Computed values

In the lab, TmVO4 (I41/amd) shows a volume of 12.66 Å³/atom (diffraction). When zircon-type thulium orthovanadate is calculated with MACE-MPA-0 (machine-learned potential), the mean atomic volume is 13.4 Å³ per atom.